| Formula | Symmetry | Case | Functional | Remark | Result | observed |
|---|---|---|---|---|---|---|
| orthorhombic FeMoAs<sub>2</sub> | No. 31 | - | DFT-PBE | - | net magnetic moment 0.51 μB/atom | - |
| CdZn3O4 | R3m | on the lattice of MgZn3O4 | DFT-PBE | - | theoretical band gap 0.15 eV | CdZn3O4 (alloy, P63mc): band gap = 2.46 eV (film, near-band-edge luminescence) |
| monoclinic ordered Zn<sub>0.75</sub>Cd<sub>0.25</sub>S<sub>0.5</sub>Se<sub>0.25</sub>Te<sub>0.25</sub> | No. 8 | +1% biaxial strain in the (001) plane | DFT-PBEsol | - | energy relative to the unstrained cell 1.333 meV/atom; mean in-plane stress, positive in tension 1.020 GPa | - |
| tetragonal RuAl<sub>2</sub> | No. 139 | - | DFT-PBEsol | without LO-TO splitting | highest zone-center phonon frequency 451 cm-1 | - |
| In3B3P4As2 | Cm | - | PET-OMAD-S (machine-learned potential) | - | volume 18.7 Å³/atom | - |
| In7PAs6 | R3 | - | DFT (r2SCAN) | - | formation energy -0.39 eV/atom | - |
| trigonal PbZnSeTe | No. 156 | - | WC | - | lowest optical phonon at the zone centre (negative if imaginary) 19.31 cm⁻¹ | - |
| hexagonal ZnS | - | - | SevenNet-0 (machine-learned potential) | - | volume 20.3 Å³/atom | volume = 19.81 Å³/atom (diffraction) |
| WMoN2 | P-3m1 | +3% uniaxial strain along [1-100] | PW91 | - | theoretical band gap 0.00 eV | - |
| hexagonal SrHgBi | No. 194 | - | DFT-PBE | - | density 8.279 g/cm³; mean distance to the nearest neighbour 3.274 Å; lattice constant a 5.316 Å; lattice constant c 8.151 Å; mean distance from the Hg site to its 3 nearest neighbours 3.069 Å | - |
| hexagonal ordered InGa<sub>0.5</sub>Al<sub>0.5</sub>Se<sub>3</sub> | No. 187 | - | DFT-PBE | - | lowest optical phonon at the zone centre (negative if imaginary) -109.4 cm⁻¹ | - |
| trigonal Li<sub>2</sub>CaMgP<sub>2</sub>O<sub>8</sub> | No. 147 | - | revPBE+D3(BJ) | - | theoretical band gap 5.79 eV | - |
| hexagonal ordered W<sub>0.5</sub>Mo<sub>0.5</sub>Se<sub>2</sub> | No. 187 | - | GFN1-xTB (tight binding) | doubtful: it relaxed to a cell whose proportions differ from the given one's by over 8% | theoretical smallest direct gap 1.284 eV | W0.5Mo0.5Se2 (alloy, P63/mmc): smallest direct gap = 1.56 eV (optical absorption at room temperature) |
| O3-type NaCrS<sub>2</sub> | - | -2% biaxial strain in the (0001) plane | B3LYP | - | theoretical band gap 2.76 eV | - |
| MgHgO2 | Pmn21 | - | SevenNet-0 (machine-learned potential) | - | lowest optical phonon at the zone centre (negative if imaginary) 17.22 cm⁻¹ | - |
| rhombohedral MgSnN<sub>2</sub> | No. 160 | - | PET-OMAD-S+D3(BJ) (machine-learned potential) | - | shear modulus (Hill average) 56.27 GPa; Young's modulus (Hill average) 147.0 GPa; elastic constant C11 229.2 GPa; elastic constant C12 92.89 GPa; elastic constant C13 66.24 GPa; elastic constant C33 232.4 GPa | - |
| tetragonal ordered PbS<sub>0.2</sub>Te<sub>0.8</sub> | No. 139 | at 2 GPa | SCAN | - | hole mass (harmonic mean over directions) 0.110 m_e | - |
| L12 LuAl3 | Pm-3m | - | rSCAN | - | mean Fermi velocity 8.062 10⁵ m/s | - |
| WMo3S6Se2 | Pm | -0.5% uniaxial strain along [010] | r2SCAN+D3(BJ) | - | volume 18.5 Å³/atom | - |
| trigonal LaScAl<sub>2</sub>O<sub>6</sub> | No. 164 | - | DFT-PBEsol | - | theoretical band gap 3.54 eV | - |
| monoclinic YTaO<sub>4</sub> | No. 4 | +1% biaxial strain in the (010) plane, other dimensions held | HSE06@PBE | - | theoretical band gap 5.10 eV | YTaO4 (P2/c): optical gap = 5.1 eV (at an unstated temperature, from absorption and luminescence, on a powder) |
| hcp Al | - | - | MEAM (force field) | - | volume 16.7 Å³/atom | Al (Fm-3m): volume = 16.41 Å³/atom (diffraction) |
| cubic ZnFe<sub>2</sub>S<sub>4</sub> | No. 227 | - | DFT-PBEsol | - | density 4.692 g/cm³; mean distance to the nearest neighbour 2.261 Å; lattice constant a 9.526 Å; mean distance from the Fe site to its 6 nearest neighbours 2.255 Å | - |
| trigonal ordered In<sub>0.5</sub>Ga<sub>0.5</sub>N | No. 156 | +2.4% uniaxial strain along [1-100] | DFT-PBE | - | lattice constant a 3.453 Å; lattice constant c 11.07 Å; density 6.273 g/cm³; mean distance to the nearest neighbour 2.037 Å; shortest distance from Ga to its first shell of neighbours 1.950 Å; longest distance from Ga to its first shell of neighbours 2.084 Å | - |
| hexagonal ordered CoP<sub>0.5</sub>As<sub>0.5</sub> | No. 187 | - | DFT-PBEsol | - | density of states within about 0.2 eV of the Fermi level 0.587 states/eV per atom; mean Fermi velocity 4.877 10⁵ m/s | - |
| monoclinic ordered Sc<sub>0.375</sub>Ga<sub>0.25</sub>Al<sub>0.375</sub>N | No. 8 | - | DFT (r2SCAN) | - | density 4.925 g/cm³; mean distance to the nearest neighbour 2.045 Å; lattice constant a 9.548 Å; lattice constant b 4.361 Å; lattice constant c 8.423 Å; β of the conventional cell 116.0 ° | - |
| GaAl2BN4 | Pm | - | DFT-PBE | - | formation energy -0.89 eV/atom | - |
| zinc-blende InP | F-43m | -1.5% biaxial strain in the (001) plane | PBE+D3(BJ) | - | lowest optical phonon at the zone centre (negative if imaginary) 299.9 cm⁻¹ | - |
| orthorhombic Tb<sub>3</sub>NiGe<sub>2</sub> | No. 62 | - | DFT-PBE | - | formation energy -0.79 eV/atom | - |
| tetragonal PbZrO<sub>2</sub>Se | No. 99 | +2% biaxial strain in the (100) plane, other dimensions held | DFT (LDA) | - | hole mass (harmonic mean over directions) 0.571 m_e; energy relative to the unstrained cell 9.620 meV/atom; mean in-plane stress, positive in tension 4.123 GPa | - |
| trigonal ordered In<sub>0.375</sub>Ga<sub>0.25</sub>Al<sub>0.375</sub>N | No. 156 | -2.4% uniaxial strain along [11-20] | DFT-PBEsol | - | theoretical band gap 0.45 eV | - |
| rhombohedral LiBi<sub>6</sub>Se<sub>8</sub> | No. 148 | - | GFN1-xTB (tight binding) | - | volume 25.0 Å³/atom | - |